cubic BaMoO3 (under uniaxial strain of +1% in the [001] direction, other dimensions fixed) was studied in DFT-PBEsol, where its lowest optical phonon at the zone centre (negative if imaginary) equals 135.0 cm⁻¹.
Within DFT-r2SCAN, HfTiCSb (P-6m2) is found to have a computed band gap of 0.00 eV.
In4BiSb3 (P-43m) was studied in DFT-HSE06 (remark: doubtful: it includes the strain energy of another functional's geometry), where its energy of mixing from InSb and InBi in the F-43m structure equals 3.862 meV/atom.
Within DFT-HSE06, β1-Cu3Al (Fm-3m) (+1% uniaxial strain along [001]) (remark: doubtful: the k-mesh, or the interpolation on it, may be too coarse) is found to have an energy relative to the unstrained cell of -0.115 meV/atom and a uniaxial stress, positive in tension of 0.235 GPa.
Rb2K2Au4SeS3 (Imm2) was studied in TASK, where its mean electron mass equals 0.49 m_e.
ordered BeSiP1.5Sb0.5 (C2) was studied in PBEsol+D3(BJ), where its computed band gap equals 0.73 eV.
Within DFT-PBEsol, BaYCuSe3 (Cmcm) is found to have a lowest optical phonon at the zone centre (negative if imaginary) of 47.45 cm⁻¹.
Pd3In (Pm-3m) was studied in optB86b-vdW (remark: without LO-TO splitting), where its top optical phonon equals 199 cm-1.
strontium nitride (C2/m) was studied in DFT-PBEsol, where its energy of formation equals -0.57 eV/atom. In experiments on Sr3N2 (phase not stated), the formation enthalpy is -97.4 kcal/mol (298 K).
Sc2PbTiO6 (R3) (+3.6% (0001) biaxial strain) was studied in MACE-MPA-0 (machine-learned potential), where its energy relative to the unstrained cell equals 28.20 meV/atom and its mean in-plane stress, positive in tension equals 9.497 GPa.
Within DFT-HSE06, B7N6As (R3m) is found to have a density of states within about 0.4 eV of the Fermi level of 0.049 states/eV per atom.
ZrTiSb2O (C2/m) was studied in r²SCAN+D3(BJ), where its density of states within about 0.2 eV of the Fermi level equals 0.389 states/eV per atom.
Sr3CdC4N8 (R-3m) was studied in DFT-PBEsol, where its shear modulus (Hill average) equals 15.47 GPa, its Young's modulus (Hill average) equals 43.15 GPa, its elastic constant C11 equals 89.58 GPa, its elastic constant C12 equals 41.00 GPa, its elastic constant C13 equals 55.73 GPa and its elastic constant C33 equals 166.5 GPa.
Within AM05, SrNbO3 (R-3c) (remark: doubtful: it includes the strain energy of another functional's geometry) is found to have an energy of formation of -2.82 eV/atom.
Within PET-MAD-S 1.6 (machine-learned potential), Nb4TiMo3 (P4/mmm) is found to have a bulk modulus of 136 GPa.
Cs2PbH4 (I4/mmm) was studied in DFT-PBEsol (remark: without LO-TO splitting), where its top optical phonon equals 893 cm-1.
CaCu2AgZn2 (P-3m1) was studied in r²SCAN+rVV10, where its energy of formation equals -0.11 eV/atom.
Within DFT-HSE06, SnCdS2 (P3m1) (lattice parameters set to SnHgS2 values) (remark: doubtful: it relaxed to a cell whose proportions differ from the given one's by over 8%) is found to have a density of states within about 0.2 eV of the Fermi level of 0.211 states/eV per atom and a mean Fermi velocity of 3.451 10⁵ m/s.
Within DFT (LDA), 10H-ZnS (P63mc) (-0.8% biaxial strain in the (0001) plane) is found to have a volume of 18.5 Å³/atom. Measurements on unstrained ZnS (10-layer polytype, P63mc) find a volume of 19.76 Å³/atom (diffraction).
Within DFT-r2SCAN, Ti2TaCd (Fm-3m) is found to have a density of states within about 0.2 eV of the Fermi level of 1.143 states/eV per atom, a mean Fermi velocity of 2.822 10⁵ m/s, a Drude plasma energy (mean over directions) of 3.926 eV and a resistivity times mean free path, ρλ (mean over directions) of 9.909 10⁻¹⁶ Ω m².
Within DFT-r2SCAN, Ba3In2O6 (I4/mmm) is found to have a lattice constant a of 4.203 Å, a lattice constant c of 21.65 Å, a density of 6.406 g/cm³, a mean distance to the nearest neighbour of 2.253 Å, a shortest distance from Ba to its first shell of neighbours of 2.566 Å and a longest distance from Ba to its first shell of neighbours of 2.780 Å. Experiment gives Ba3In2O6 (I4/mmm) a = 4.187, c = 21.704 Å (diffraction).
Within PBEsol+D3(BJ), RbLi2Bi (R-3m) is found to have an energy of formation of -0.50 eV/atom.
Ba3S2Se (P-3m1) was studied in PET-OMat-S (machine-learned potential), where its elastic constant C44 equals 29.15 GPa, its Poisson's ratio (Hill average) equals 0.257, its longitudinal speed of sound in a polycrystal equals 3.987 km/s, its transverse speed of sound in a polycrystal equals 2.282 km/s and its elastic Debye temperature equals 231.1 K.
Within DFT-HSE06, Ti6In2N (P4/mmm) (remark: doubtful: it includes the strain energy of another functional's geometry) is found to have an energy of formation of -0.56 eV/atom.
HfPt2Ag (I4/mmm) was studied in DFT-r2SCAN, where its computed band gap equals 0.00 eV.
CsHgInCl6 (P312) was studied in HSE06+BSE, where its binding energy of the lowest direct exciton equals 1.412 eV, its energy of the lowest bright exciton equals 2.796 eV and its refractive index at 589 nm with excitons equals 1.879.
Within DFT (LDA), Sn2C (I-4m2) is found to have a density of states within about 0.4 eV of the Fermi level of 0.339 states/eV per atom and a highest zone-centre vibration of the computed cell of 644.7 cm⁻¹.
Ba3Sc2Cu2O5S2 (I4/mmm) was studied in DFT-PBEsol, where its volume equals 16.1 Å³/atom.
HfZrPdZn (P4mm) was studied in DFT-r2SCAN, where its lattice constant a equals 3.353 Å, its lattice constant c equals 6.486 Å, its density equals 10.06 g/cm³ and its mean distance to the nearest neighbour equals 2.825 Å.
calcite calcium carbonate (R-3c) (+1.5% (10-10) biaxial strain) was studied in DFT-PBEsol (remark: without LO-TO splitting), where its top optical phonon equals 1426 cm-1. When CaCO3 (calcite, R-3c) is measured, the highest zone-centre phonon is 1440 cm⁻¹ (powder, film, micro-Raman).
ordered Mg0.25Zn0.75S0.5Se0.25Te0.25 (Pm) was studied in DFT-PBEsol, where its hole mass (harmonic mean over directions) equals 0.425 m_e, its shear modulus (Hill average) equals 23.55 GPa, its Young's modulus (Hill average) equals 62.46 GPa, its highest zone-centre vibration of the computed cell equals 375.6 cm⁻¹, its energy of mixing from Zn4S2SeTe and Mg4S2SeTe in the Pm structure equals 40.45 meV/atom and its Poisson's ratio (Hill average) equals 0.326.
Within DFT-r2SCAN, Na2AcLuTe4 (P2/m) (remark: doubtful) is found to have a mean electron mass of 0.45 m_e.